Simulation summary

At the PBEsol level, Ba3TaTi2O9 (P4/mmm) (-1% biaxial strain in the (001) plane) shows a volume of 13 Å³/atom.

At the LAK level, ordered Si0.125Ge0.875 (P3m1, #156) shows a theoretical smallest direct gap of 0.488 eV.

At the PBE level, Sr2MnFeO6 (P4/mmm, #123) (sheared by +1.5% between the [110] and [001] axes) shows a density of states within about 0.2 eV of the Fermi level of 0.150 states/eV per atom, a spin polarisation near the Fermi level of 18.29 % and a largest spin moment on one atom of 3.421 μB.

According to r2SCAN, Na6ZnSb2 (C2/m, #12) has a formation energy of -0.3 eV/atom.

According to Buckingham (force field), TiO2 (P3221) (-0.8% biaxial strain in the (0001) plane) has an energy relative to the unstrained cell of 0.300 meV/atom and a mean in-plane stress, positive in tension of -0.288 GPa.

According to MACE-MPA-0 (machine-learned potential), Mo5Cr2 (Fmmm, #69) ((001) in-plane biaxial strain of +2%) has an energy relative to the unstrained cell of 15.58 meV/atom and a mean in-plane stress, positive in tension of 8.165 GPa.

According to PBEsol+D3(BJ), In3PAs2 (C222, #21) (remark: doubtful: it includes the strain energy of another functional's geometry) has a formation energy of -0.1 eV/atom.

At the B3LYP level, CsLuScCAs (P4mm, #99) shows a theoretical band gap of 1.8 eV.

At the PBEsol level, In7GaAsSb7 (Cm, #8) shows a volume of 33 Å³/atom.

At the rigid-ion Morse (force field) level, Ba2SnTiO6 (Fm-3m, #225) shows a volume of 13 Å³/atom.

According to GFN1-xTB (tight binding), palladium ((001) in-plane biaxial strain of +1%) has a volume of 16 Å³/atom. In the lab, unstrained Pd (Fm-3m) shows a volume of 14.71 Å³/atom (diffraction).

According to PET-OMat-S (machine-learned potential), WNbMo2 (C2/m, #12) has a formation energy of -0.1 eV/atom.